Computed values

Q: What does PBE0@PBE give for a sheet of alpha-PbO (P4/nmm) (2 layers)?
A: The E_vac − E_VBM is 5.36 eV.

Task: estimate the revPBE+D3(BJ) result for Li₄Ag₄SO₃ (No. 44) (remark: doubtful: it includes the strain energy of another functional's geometry).
Answer: mixing enthalpy with respect to I4/mmm LiAgO and I4/mmm LiAgS 40.27 meV per atom

Q: What does PET-OMAD-S+D3(BJ) (machine-learned potential) give for SrIn₂P₂ (No. 194)?
A: The formation energy is -0.62 eV/atom.

Task: estimate the DFT (LDA) result for the (001) surface of rock-salt TiN (Fm-3m) (6.3 Å film).
Answer: specific surface energy 1.75 J m⁻²

Task: estimate the DFT-r2SCAN result for beta-quartz GeO2 (P6222) (remark: doubtful).
Answer: hole effective mass m_h* harmonically averaged over directions 3.517 m_0

Q: What does DFT-PBE give for a (001)-oriented surface of HfSn (No. 198) (8.4 Å film)?
A: The electronic DOS in a window of about ±0.2 eV centered on the Fermi energy is 0.716 states/eV per atom.

Task: estimate the SevenNet-l3i5+D3(BJ) (machine-learned potential) result for Ga_In× (4-fold site) in In₂GaAlO₆ (No. 1) (30-atom cell, from the pure elements).
Answer: defect formation energy -1.25 eV

Q: What does PET-MAD-S 1.6 (machine-learned potential) give for L12 PdAu3 (Pm-3m)?
A: The volume per atom is 17.1 Å³ per atom.

Task: estimate the DFT-PBE result for N_O in ceria (cerium(IV) oxide) (6.25% N).
Answer: total spin moment m_s of the cell 1 μB and largest on-site spin moment 0.415 μB

Q: What does r2SCAN+D3(BJ)-ATM give for a (11-20)-oriented surface of KSrCO₃F (No. 187) (5.2 Å film)?
A: The electron affinity (EA) is 1.27 eV.

Task: estimate the DFT-PBE result for Hf_Ti× (site 2 of 3) in HfTi₆N₇ (No. 2) (28-atom cell).
Answer: electronic DOS in a window of about ±0.4 eV centered on the Fermi energy 0.399 states/eV per atom

Task: estimate the DFT-PBE result for B_C (next to 2 C and 2 Si) in silicon carbide (SiC) (No. 8) (1 in 15).
Answer: electronic DOS in a window of about ±0.4 eV centered on the Fermi energy 0.076 states/eV per atom

Q: What does Stillinger-Weber (force field) give for ZnCd₃S₃Se (No. 38)?
A: The transverse elastic wave velocity in the polycrystal is 2.824 km s⁻¹ and the Debye temperature from elastic constants is 322.2 K.

Task: estimate the DFT-r2SCAN result for a (110)-oriented surface of VTaC₂ (No. 123) (8.7 Å film).
Answer: computed energy gap 0.00 eV

Task: estimate the PET-OMAD-S (machine-learned potential) result for Bi_Te in TaMoSe₂Te₂ (No. 187) (1 in 8) (remark: doubtful: it includes the strain energy of another functional's geometry).
Answer: energy of substitution 1.02 eV

Task: estimate the PBEsol0 result for InGaAsP (No. 31).
Answer: computed energy gap 1.84 eV

Task: estimate the DFT (LDA) result for Nb₂CO (No. 187) (remark: doubtful: it includes the strain energy of another functional's geometry).
Answer: formation energy -1.41 eV/atom

Task: estimate the DFT-PBE result for a (100)-oriented surface of TiNiGeSi (No. 31) (5.8 Å film).
Answer: electronic DOS in a window of about ±0.2 eV centered on the Fermi energy 0.780 states/eV per atom

Q: What does DFT-r2SCAN give for the (110) surface of ThSiO4 (I41/amd) (5.0 Å film)?
A: The electron affinity (EA) is 2.71 eV.

Q: What does PBE+D3(BJ) give for a sheet of Bi3Se4 (R-3m) (1 layer)?
A: The mean distance to the closest neighbouring atom is 2.903 Å, the vertical height h between the lowest and highest atoms is 10.06 Å and the a is 4.287 Å.

Task: estimate the DFT-PBE result for the (11-20) surface of PbSnSb2 (P-6m2) (7.7 Å film).
Answer: specific surface energy 0.30 J m⁻²

Q: What does DFT-HSE06 give for a 2D slab of AlGa₃N₄ (remark: doubtful: it includes the strain energy of another functional's geometry)?
A: The mixing energy relative to isostructural AlN and GaN sheets is 2.005 meV per atom.

Experiment gives Fe (Im-3m) a volume of 11.78 Å³/atom (diffraction).
Q: What does DFT-r2SCAN give for α-iron (remark: doubtful)?
A: The volume per atom is 11.8 Å³ per atom.

Experiment gives Ta (Im-3m) a plasma energy of 7.2 eV (295 K, Drude fit).
Task: estimate the rev-vdW-DF2 result for bcc tantalum metal.
Answer: electronic DOS in a window of about ±0.4 eV centered on the Fermi energy 1.298 states/eV per atom, polarization-averaged intraband plasma energy 8.964 eV and ρ_0λ averaged over transport directions 4.177 10⁻¹⁶ Ω m²

Task: estimate the RPBE result for Ti substituting for Sc (site 2 of 2) in ScAlO3 (R3) (1 in 8) (remark: doubtful: it includes the strain energy of another functional's geometry).
Answer: energy of substitution 2.01 eV

Task: estimate the DFT-PBEsol result for EuMg₂Bi₂ (No. 164).
Answer: electronic DOS in a window of about ±0.2 eV centered on the Fermi energy 0.853 states/eV per atom, degree of spin polarisation around E_F 98.27 % and largest on-site spin moment 6.635 μB

Task: estimate the PBE+D3(BJ) result for a 2D slab of niobium disulphide (NbS₂) (No. 194) (1 layer).
Answer: formation energy -1.07 eV/atom

Q: What does DFT-PBEsol give for a (110)-oriented surface of TiSnS₄ (No. 74) (5.1 Å film)?
A: The E_vac − E_VBM is 6.15 eV.

Task: estimate the PET-MAD-S 1.6 (machine-learned potential) result for NaLiAsPN₄ (No. 82).
Answer: formation energy -0.53 eV/atom

Task: estimate the PET-OMAD-S (machine-learned potential) result for BePbP₂ (No. 160).
Answer: volume per atom 20.6 Å³ per atom

Q: What does DFT-HSE06 give for the (100) surface of CdZn2S3 (I-4m2) (7.9 Å film)?
A: The computed energy gap is 3.04 eV.

Q: What does PET-OMAD-S (machine-learned potential) give for a (110)-oriented surface of InGaP₂ (No. 31) (10.7 Å film)?
A: The specific surface energy is 0.98 J m⁻².